DFT results

r²SCAN run on rhombohedral Sc-Ir-Pt-Zn compound Sc4IrPt2Zn (R-3m, No. 166), neutral scandium vacancy (8-fold site), supercell size: 32 atoms finished: mean outward NN displacement Δr around the defect = -0.416 Å, largest host-atom relaxation distance = 1.130 Å
r²SCAN run on trigonal WTi5C4Si2 (P3m1, No. 156), neutral titanium vacancy (site 3 of 5), 48-atom supercell, elemental reference states finished: formation enthalpy = 5.7 eV
HSE03 run on hexagonal Mg-Sc-Pt compound MgScPt (P-62m, No. 189), (10-10) surface plane, slab thickness = 12.3 Å finished: electronic density of states near the Fermi level (within about 0.2 eV) = 0.625 states/eV per atom
GGA-PBEsol run on orthorhombic Fe-Pt-Ni compound Fe3PtNi2 (Cmmm, No. 65), (100) surface plane, slab thickness = 7.2 Å finished: workfunction = 4.8 eV
r²SCAN run on tetragonal Mg-Pd-Al compound Mg3Pd12Al (P4/mmm, No. 123), neutral magnesium vacancy (site 1 of 2), supercell size: 32 atoms finished: mean outward NN displacement Δr around the defect = -0.045 Å, largest host-atom relaxation distance = 0.104 Å
r²SCAN run on trigonal TiCo6Si6 (titanium cobalt silicide) (P-31m, No. 162), gallium substituting for silicon (site 1 of 3), 1 out of 18 (remark: doubtful: it includes the strain energy of another functional's geometry) finished: substitution energy = 0.9 eV
HSE run on tetragonal CuHg2GaTe4 (copper mercury gallium telluride) (I-4, No. 82), magnesium substituting for copper, 1 out of 5 finished: calculated width of the largest electronic gap close to EF = 0.516 eV, calculated electronic gap between occupied and empty levels = 0.000 eV
EV93 run on tetragonal CdHgTe2 (cadmium mercury telluride) (I-42d, No. 122), (110) surface plane, slab thickness = 9.2 Å finished: CBM depth below vacuum = 3.6 eV
GW (G0W0@PBEsol) run on orthorhombic CaZnPH (Cmc2_1, No. 36) finished: calculated band gap = 1.7 eV
HSE run on trigonal Ir3Si2 (iridium silicide) (P-3m1, No. 164), copper substituting for iridium (11-fold site), 1 out of 18 (remark: doubtful: it includes the strain energy of another functional's geometry) finished: substitution energy = 2.0 eV
SevenNet-0 (machine-learned potential) run on hexagonal ZnTe (zinc telluride) (P6_422, No. 181), titanium substituting for zinc, 1 out of 12 finished: substitution energy = -0.3 eV
r2SCAN0 run on LiLa2FeO6 (R-3) (remark: not the ground state) finished: calculated width of the largest electronic gap close to EF = 3.443 eV, calculated electronic gap between occupied and empty levels = 3.443 eV, maximum site-projected spin moment = 2.840 μB
HSE run on BaN6 (P21/m), Ge substituting for N (site 5 of 6), 1 in 48 finished: substitution energy = 4.0 eV
PET-OMAD-S (machine-learned potential) run on Zn8SeTe7 (Cm), neutral Te vacancy (site 4 of 5), 32-atom cell, from the pure elements finished: formation enthalpy = 2.9 eV
DFT-LDA run on cubic PbTe2 (lead telluride) (Pa-3, No. 205) (remark: doubtful: it includes the strain energy of another functional's geometry) finished: enthalpy of formation = -0.1 eV per atom
r²SCAN run on SrY2O4 (Cmcm), Ca substituting for Sr, 1 in 4 finished: calculated width of the largest electronic gap close to EF = 3.684 eV, calculated electronic gap between occupied and empty levels = 3.684 eV [measured: undoped SrY2O4 (Pnma): band gap 6.1 eV (vacuum-ultraviolet reflectance)]
GGA-PBEsol run on Ag6Cu (R-3m), neutral Ag vacancy (site 3 of 3), 28-atom cell finished: electronic density of states near the Fermi level (within about 0.4 eV) = 0.270 states/eV per atom
GGA-PBEsol run on orthorhombic Sr3AsBi (Pmmn, No. 59) finished: average electron effective mass = 0.11 mₑ
PET-OMat-S (machine-learned potential) run on tetragonal Zr4GeSi (P4/mcc, No. 124) finished: bulk modulus = 121 GPa
optB88-vdW run on tetragonal La2PtN2 (lanthanum platinum nitride) (I4/mmm, No. 139), carbon substituting for nitrogen, 1 out of 10 (remark: doubtful: it includes the strain energy of another functional's geometry) finished: substitution energy = 2.9 eV
r²SCAN run on tetragonal RuPd2NiGe2 (ruthenium palladium nickel germanide) (P4_2/nmc, No. 137), (100) surface plane, slab thickness = 3.7 Å finished: electronic density of states near the Fermi level (within about 0.2 eV) = 0.684 states/eV per atom, degree of spin polarisation around EF = -28.71 %, maximum site-projected spin moment = 0.985 μB
AM05 run on Mg2Pb3S3Se2 (R-3m), (11-20) surface, 8.0 Å film finished: ionization potential (IP) = 4.9 eV
GGA-PBEsol run on tetragonal Zr-Au-Ag compound Zr2AuAg (P4/mmm, No. 123), (110) surface plane, slab thickness = 4.3 Å finished: calculated band gap = 0.0 eV
HSE run on monoclinic Cd3HgSe4 (cadmium mercury selenide) (Pm, No. 6), phosphorus substituting for selenium (site 3 of 4), P doping level: 25% finished: calculated width of the largest electronic gap close to EF = 0.835 eV, calculated electronic gap between occupied and empty levels = 0.000 eV
DFT-LDA run on MnP-type RhAs finished: electronic density of states near the Fermi level (within about 0.2 eV) = 0.505 states/eV per atom
HSE run on monoclinic IrBiSb (iridium bismuth antimonide) (P2_1/c, No. 14), (100) surface plane, slab thickness = 12.2 Å (remark: doubtful: it includes the strain energy of another functional's geometry) finished: γ_surf = 0.9 J/m²
OFR2 run on cubic Nb-Rh-Au compound Nb6RhAu (Pm-3, No. 200), hafnium substituting for niobium, 1 out of 24 (remark: doubtful: it includes the strain energy of another functional's geometry) finished: substitution energy = -0.3 eV
GGA-PBEsol run on rhombohedral Zr8Ga4BC3 (R-3m, No. 166) finished: elastic constant C33 = 191.0 GPa, elastic constant C44 = 58.24 GPa, highest zone-center phonon frequency of the computed cell = 621.4 cm^-1, excess enthalpy over a mechanical mixture of R-3m Zr2GaC and R-3m Zr2GaB = 0.572 meV per atom, Poisson's ratio from the Hill-averaged bulk and shear moduli = 0.279, isotropic aggregate VP = 5.713 km/s
r²SCAN run on hexagonal La2PdAs2 (lanthanum palladium arsenide) (P6_3/mmc, No. 194), neutral arsenic on the palladium site, supercell size: 30 atoms finished: mean outward NN displacement Δr around the defect = 0.181 Å, largest host-atom relaxation distance = 0.181 Å
AK13 run on orthorhombic Li2SOH2 (Pmn2_1, No. 31) finished: mean clamped-ion dielectric constant = 2.492, polarization-averaged long-wavelength refractive index = 1.579
r2SCAN-L run on tetragonal TaMn2Ge (tantalum manganese germanide) (P4/mmm, No. 123) (remark: doubtful: it includes the strain energy of another functional's geometry) finished: enthalpy of formation = -0.1 eV per atom
MACE-MPA-0 (machine-learned potential) run on TiTaWMo (F-43m), Cr substituting for Mo, 1 in 8 finished: substitution energy = 0.3 eV